Simulation summary

When NiS (P63/mmc) is measured, the Debye temperature is 373 K (calorimetric, low-temperature heat capacity). We ran PET-OMAD-S (machine-learned potential) on alpha-NiS in P63/mmc and found that its elastic constant C44 is 10.05 GPa, its Poisson's ratio (Hill average) is 0.436, its longitudinal speed of sound in a polycrystal is 5.381 km/s, its transverse speed of sound in a polycrystal is 1.818 km/s and its elastic Debye temperature is 263.6 K.
When NaInSe2 in R-3m (-3.6% biaxial strain in the (0001) plane, other dimensions held) is calculated with LDA, the calculated band gap is 0.76 eV.
When InScN2 in R-3m (-1.2% biaxial strain in the (10-10) plane) is calculated with PW91, the calculated smallest direct gap is 2.683 eV.
We ran PET-OMat-S (machine-learned potential) on B2NAs in P-4m2 (-2% biaxial strain in the (001) plane) and found that its volume is 9.5 Å³/atom.
We ran PBEsol on PtTe2 in P-3m1 (remark: without LO-TO splitting) and found that its highest zone-center phonon frequency is 170 cm-1.
We ran PBE on Mo2NbW in Fm-3m and found that its calculated band gap is 0.00 eV.
When PdK2C2 in P-3m1 (+1.5% uniaxial strain along [0001]) is calculated with GLLB-SC (remark: doubtful), the hole mass (harmonic mean over directions) is 0.815 m_e.
When Al2BAs3 in I-4m2 (-1% biaxial strain in the (110) plane) is calculated with LDA, the energy relative to the unstrained cell is 1.867 meV/atom and the mean in-plane stress, positive in tension is -1.535 GPa.